First-principles data

1. NbWSe₃Te (P3m1), selenium-site antimony (site 2 of 3), 1 in 12: PBE+D3(BJ) (remark: doubtful: the average over energy may be far from the value at the Fermi level itself, and can even change the other way) density of states N(E) averaged over approximately EF ± 0.4 eV 0.460 states/eV per atom
2. Ta₂MoCo (Fm-3m), (110) face, 8.9 Å film: EAM (force field) surface energy γ 2.04 J/m2
3. Mg₂Ag₄SiGeTe₈ (C2): HSE06 calculated energy band gap 1.14 eV
4. In₃PAsSb (Imm2): HSE06 calculated energy band gap 0.44 eV
5. WSSe, sheet: revTPSS calculated largest gap near EF 1.849 eV, calculated highest occupied to lowest unoccupied eigenvalue gap 1.849 eV
6. Ba₄F₄ICl₃ (I4mm): SevenNet-l3i5 (machine-learned potential) Voigt–Reuss–Hill shear modulus 12.07 GPa, VRH-averaged elastic modulus E 31.93 GPa, maximum zone-centre phonon frequency ω_max of the modelled cell 268.1 1/cm, ΔE_mix vs. P4/nmm BaFI and P4/nmm BaFCl 21.82 meV/atom, Poisson's ratio (Voigt–Reuss–Hill average) 0.323, polycrystalline longitudinal sound velocity 3.186 km/s
7. AlN (F-43m), (110) face, 12.4 Å film: LAK calculated lowest direct band-gap energy E_dir 3.590 eV [experiment: AlN (F-43m): smallest direct gap 5.93 eV (film, spectroscopic ellipsometry)]
8. FePtSi₂ (P2₁), (001) face, 9.4 Å film: PBE (remark: doubtful) ⟨dNN⟩ 2.331 angstrom, film thickness measured between the outermost atomic centers 8.375 angstrom, smallest interatomic separation 2.255 angstrom
9. Na6ZnSe3S (P63mc): HSE06@PBE calculated energy band gap 2.83 eV
10. CoNi₃Si₈ (Cmmm), nickel-site ruthenium (site 1 of 2), 1 in 6: r²SCAN (remark: doubtful: it includes the strain energy of another functional's geometry) ΔE_sub 0.26 eV
11. ScNbO4 (Pc): PBEsol mean Nb–neighbor distance (7 nearest neighbors) 2.063 angstrom
12. Li₃Zn (Fm-3m), zinc-site arsenic, 1 in 8: rSCAN density of states N(E) averaged over approximately EF ± 0.4 eV 0.355 states/eV per atom